{"formula": "As3 Ga1 In7 P5", "sg": "P3m1, no. 156", "case": "neutral P vacancy (V_{P}) (site 2 of 5), 48 atoms per supercell", "xc": "HSE06", "remark": "doubtful", "computed largest energy gap near the Fermi level [eV]": 0.311, "total magnetization of the cell [μB]": 1}
{"formula": "Hg3 Te8 Zn5", "sg": "Cm, no. 8", "case": "Cu replacing Zn (Cu_{Zn}) (site 3 of 4), 1 out of 10", "xc": "HSE06", "computed largest energy gap near the Fermi level [eV]": 0.947, "computed highest occupied to lowest unoccupied eigenvalue gap [eV]": 0.000}
{"formula": "Al8 As6 P1 Sb1", "sg": "Pmm2, no. 25", "xc": "HSE06", "computed largest energy gap near the Fermi level [eV]": 1.636, "computed highest occupied to lowest unoccupied eigenvalue gap [eV]": 1.636}
{"formula": "As2 Ba2 Ge1", "sg": "P2₁/c, no. 14", "xc": "HSE06", "computed largest energy gap near the Fermi level [eV]": 0.928, "computed highest occupied to lowest unoccupied eigenvalue gap [eV]": 0.928}
{"formula": "Ga1 In1 N3 Sc1", "sg": "Cm, no. 8", "case": "neutral Sc-on-Ga antisite (Sc_{Ga}) (site 1 of 2), 36 atoms per supercell", "xc": "HSE06", "computed largest energy gap near the Fermi level [eV]": 2.585, "computed highest occupied to lowest unoccupied eigenvalue gap [eV]": 2.585}
{"formula": "C1 F1 K1 Mn1 O3", "sg": "P6̄c2, no. 188", "xc": "TM", "remark": "not the ground state", "computed largest energy gap near the Fermi level [eV]": 1.901, "computed highest occupied to lowest unoccupied eigenvalue gap [eV]": 1.901}
{"formula": "HfZrSn2S8", "sg": "C2/m", "case": "neutral S vacancy (next to 1 Hf, 1 Sn and 1 Zr), 24-atom cell", "xc": "DD-RSH-CAM", "computed largest energy gap near the Fermi level [eV]": 0.494, "computed highest occupied to lowest unoccupied eigenvalue gap [eV]": 0.494}
{"formula": "Cs1 K1 Sn1 Zn1", "sg": "Amm2, no. 38", "case": "neutral Cs-on-K antisite (Cs_{K}), 32 atoms per supercell", "xc": "HSE06", "computed largest energy gap near the Fermi level [eV]": 0.844, "computed highest occupied to lowest unoccupied eigenvalue gap [eV]": 0.844}
{"formula": "double perovskite strontium aluminum tantalate", "sg": "Fm3̄m, no. 225", "case": "Ga replacing Al (Ga_{Al}), 1 out of 4", "xc": "evGW@r²SCAN", "computed largest energy gap near the Fermi level [eV]": 6.205, "computed highest occupied to lowest unoccupied eigenvalue gap [eV]": 6.205}
{"formula": "Ba2La2CoTe2O12", "sg": "R-3", "xc": "HISS", "computed largest energy gap near the Fermi level [eV]": 5.015, "computed highest occupied to lowest unoccupied eigenvalue gap [eV]": 5.015, "maximum local spin moment [μB]": 2.724, "experimental value": "ordered moment 0.63 μB (for Co, 1.6 K, powder neutron diffraction)"}
{"formula": "Ca1 N4 Sr1 Ti2", "sg": "P4mm, no. 99", "case": "neutral Ti vacancy (V_{Ti}) (site 1 of 2), 32 atoms per supercell", "xc": "MGGAC", "computed largest energy gap near the Fermi level [eV]": 1.395, "computed highest occupied to lowest unoccupied eigenvalue gap [eV]": 0.000}
{"formula": "Ag2 In2 S3 Se1", "sg": "C2, no. 5", "case": "Cl replacing S (Cl_{S}) (site 1 of 2), 1 out of 12", "xc": "HSE06", "computed largest energy gap near the Fermi level [eV]": 1.255, "computed highest occupied to lowest unoccupied eigenvalue gap [eV]": 0.000}
{"formula": "C2 Cd1 Co1 O6", "sg": "R3̄, no. 148", "case": "neutral C-on-Cd antisite (C_{Cd}), 40 atoms per supercell", "xc": "HSEsol", "computed largest energy gap near the Fermi level [eV]": 3.752, "computed highest occupied to lowest unoccupied eigenvalue gap [eV]": 3.752, "total magnetization of the cell [μB]": 12, "maximum local spin moment [μB]": 2.707}
{"formula": "Ca1 Ga4 O7", "sg": "C2/c, no. 15", "case": "Ge replacing Ga (Ge_{Ga}) (site 1 of 2), 1 out of 8", "xc": "optB88-vdW", "computed largest energy gap near the Fermi level [eV]": 2.553, "computed highest occupied to lowest unoccupied eigenvalue gap [eV]": 0.000}
{"formula": "carborundum (SiC)", "sg": "Amm2, no. 38", "case": "neutral Si-on-C antisite (Si_{C}) (next to 1 C), 48 atoms per supercell", "xc": "DD-r²SCANH", "computed largest energy gap near the Fermi level [eV]": 1.153, "computed highest occupied to lowest unoccupied eigenvalue gap [eV]": 1.153, "experimental value": "undoped SiC (6H, P63mc): band gap 3.0 eV (298 K)"}
{"formula": "Ag2 Hg1 Se2 Si1 Te2", "sg": "C2, no. 5", "case": "neutral Cu in an interstitial position (Cuᵢ), 32 atoms per supercell", "xc": "TASK", "computed largest energy gap near the Fermi level [eV]": 0.665, "computed highest occupied to lowest unoccupied eigenvalue gap [eV]": 0.000}
{"formula": "Ba1 Ni1 O2", "sg": "Cmcm, no. 63", "case": "Se replacing Ni (Se_{Ni}), 1 out of 8", "xc": "PBEsol+U", "computed largest energy gap near the Fermi level [eV]": 2.046, "computed highest occupied to lowest unoccupied eigenvalue gap [eV]": 2.046}
{"formula": "CaMg2Al2N4", "sg": "Cm", "case": "neutral Al vacancy (site 2 of 2), 27-atom cell", "xc": "r²SCAN", "computed largest energy gap near the Fermi level [eV]": 1.866, "computed highest occupied to lowest unoccupied eigenvalue gap [eV]": 0.103}
{"formula": "La1 N2 O1 Ta1", "sg": "Pmc2₁, no. 26", "case": "neutral Ta vacancy (V_{Ta}), 40 atoms per supercell", "xc": "r²SCAN", "computed largest energy gap near the Fermi level [eV]": 0.485, "computed highest occupied to lowest unoccupied eigenvalue gap [eV]": 0.000, "experimental value": "undoped La1 N2 O1 Ta1 (phase not stated): optical gap 2.0 eV (powder, diffuse reflectance onset)"}
{"formula": "chalcopyrite ZnSnP2", "sg": "I-42d", "case": "Ag substituting for Zn, 1 in 8", "xc": "PBEsol", "computed largest energy gap near the Fermi level [eV]": 0.588, "computed highest occupied to lowest unoccupied eigenvalue gap [eV]": 0.000, "experimental value": "undoped ZnSnP2 (chalcopyrite, I-42d): band gap 1.66 eV (at Γ)"}
{"formula": "S5 Te2 Zn7", "sg": "Cm, no. 8", "case": "I replacing Te (I_{Te}) (site 2 of 2), 16.7% I-doped", "xc": "r²SCAN", "computed largest energy gap near the Fermi level [eV]": 1.471, "computed highest occupied to lowest unoccupied eigenvalue gap [eV]": 0.000}
{"formula": "Mg3 O7 Zn4", "sg": "Imm2, no. 44", "case": "N replacing O (N_{O}) (site 4 of 4), 1 out of 14", "xc": "HSE06", "remark": "doubtful", "computed largest energy gap near the Fermi level [eV]": 1.773}
{"formula": "Ga4Se3S", "sg": "C2/m", "case": "P substituting for S, 1 in 4", "xc": "HSE06+D3(BJ)", "computed largest energy gap near the Fermi level [eV]": 1.153, "computed highest occupied to lowest unoccupied eigenvalue gap [eV]": 0.000}
{"formula": "magnesium orthovanadate (Mg₃V₂O₈)", "sg": "Cmce, no. 64", "case": "W replacing Mg (W_{Mg}) (site 1 of 2), 1 out of 6", "xc": "HSE06", "computed largest energy gap near the Fermi level [eV]": 1.992, "computed highest occupied to lowest unoccupied eigenvalue gap [eV]": 0.121, "total magnetization of the cell [μB]": 4, "experimental value": "undoped Mg3V2O8 (Cmce): optical gap 3.85 eV (fundamental absorption boundary, optical absorption)"}
{"formula": "Cd1 Hg1 S3 Zn1", "sg": "Pmm2, no. 25", "case": "Au replacing Zn (Au_{Zn}) (site 2 of 2), 1 out of 4", "xc": "r²SCAN-L", "computed largest energy gap near the Fermi level [eV]": 0.562, "computed highest occupied to lowest unoccupied eigenvalue gap [eV]": 0.000}
{"formula": "aluminum orthoniobate (AlNbO₄)", "sg": "F4̄3m, no. 216", "case": "neutral Al vacancy (V_{Al}), 24 atoms per supercell", "xc": "HSE06", "computed largest energy gap near the Fermi level [eV]": 5.158, "computed highest occupied to lowest unoccupied eigenvalue gap [eV]": 0.604, "total magnetization of the cell [μB]": 3, "maximum local spin moment [μB]": 0.650}
{"formula": "spinel ZnGa2O4", "sg": "Fd-3m", "case": "W substituting for Zn, 1 in 4", "xc": "HSE06", "remark": "doubtful: the moment doesn't fit the electron count, so bands are partly filled on this k-mesh", "computed largest energy gap near the Fermi level [eV]": 3.290, "computed highest occupied to lowest unoccupied eigenvalue gap [eV]": 0.000, "total magnetization of the cell [μB]": 3.749, "maximum local spin moment [μB]": 2.558}
{"formula": "Mg2InAl3O8", "sg": "C2/m", "xc": "B3PW91", "computed largest energy gap near the Fermi level [eV]": 5.659, "computed highest occupied to lowest unoccupied eigenvalue gap [eV]": 5.659}
{"formula": "Ba1 O4 Sn1 Sr1", "sg": "Cmcm, no. 63", "case": "Ag replacing Sr (Ag_{Sr}), 1 out of 6", "xc": "B1WC", "computed largest energy gap near the Fermi level [eV]": 2.856, "computed highest occupied to lowest unoccupied eigenvalue gap [eV]": 0.792, "total magnetization of the cell [μB]": 1, "maximum local spin moment [μB]": 0.252}
{"formula": "C1 Ga3 N3 Si1", "sg": "Pm, no. 6", "case": "neutral interstitial Si (Siᵢ), 32 atoms per supercell", "xc": "DSH", "computed largest energy gap near the Fermi level [eV]": 1.815, "computed highest occupied to lowest unoccupied eigenvalue gap [eV]": 1.815}
{"formula": "SiGe3N4O2", "sg": "P1", "xc": "HSE06", "computed largest energy gap near the Fermi level [eV]": 4.965, "computed highest occupied to lowest unoccupied eigenvalue gap [eV]": 4.965}
{"formula": "Al3 In1 N4", "sg": "P2₁, no. 4", "xc": "evGW0@r²SCAN", "computed largest energy gap near the Fermi level [eV]": 4.166, "computed highest occupied to lowest unoccupied eigenvalue gap [eV]": 4.166}